Calculated properties

Y3Rh2In3 in P-62m, (21-30) surface
functional: r²SCAN
specific surface energy: 1.20 J/m^2

NiZr₆Sb₂ in P6̄2m, hexagonal
functional: r2SCAN, at 300 K with vibrations
equilibrium volume at room temperature (r2SCAN + phonons): 21.54 Å3/atom

SnNiAc in Pnma, orthorhombic
functional: r²SCAN
average formation energy E_f for a vacancy set: 1.14 eV

B4 MgS(101̄0) surface
functional: r²SCAN
specific surface energy: 0.64 J/m^2

Hf₃SiO₈ in P4̄3m, cubic
functional: r²SCAN
shear elastic modulus: 99 GPa
modulus of elasticity: 263 GPa

Y4CuTe3 in Cmmm
functional: HSE
density ρ: 5.97 g/cc
energy above the lowest-energy combination of other phases: 46 meV per atom

CuSrSb(101̄0) surface in P6₃/mmc, hexagonal
functional: r²SCAN
specific surface energy: 0.73 J/m^2

SrNd63 in Fm-3m
functional: r²SCAN
formation energy: 0.02 eV atom⁻¹

β-V₂Zn₂O₇
functional: HSE
cell volume per atom: 12.6 Å3/atom
measured: volume 12.71 Å³/atom (diffraction)

BeZnSi2P4 in I-4
functional: r²SCAN
remark: no self-trapped carrier was found
self-trapping energy EST of a hole: 0.00 eV

Pd6AuZn in Fm-3m
functional: r²SCAN
B0: 176 GPa

La4GeAsTe2 in P2/m
functional: r2SCAN+rVV10
total magnetic moment per atom: 0.00 Bohr magnetons per atom

Ni₉Co₃P₄ in P1, triclinic
functional: r²SCAN
theoretical band gap: 0.00 eV

Mg₄Bi₂O₉ in P3̄c1, trigonal
functional: r2SCANh
formation energy: -2.02 eV atom⁻¹

Fe3Co4Si in I4/mmm
functional: r²SCAN
max. atomic moment: 3.13 μB
saturation magnetization: 2.04 T
absolute spin polarisation at the Fermi level: 28 %
energy change from FM to the most stable non-FM ordering: 202 meV per magnetic atom

Ge₅Se₆(110) surface in C2/m, monoclinic
functional: r²SCAN
vacuum work function: 4.96 eV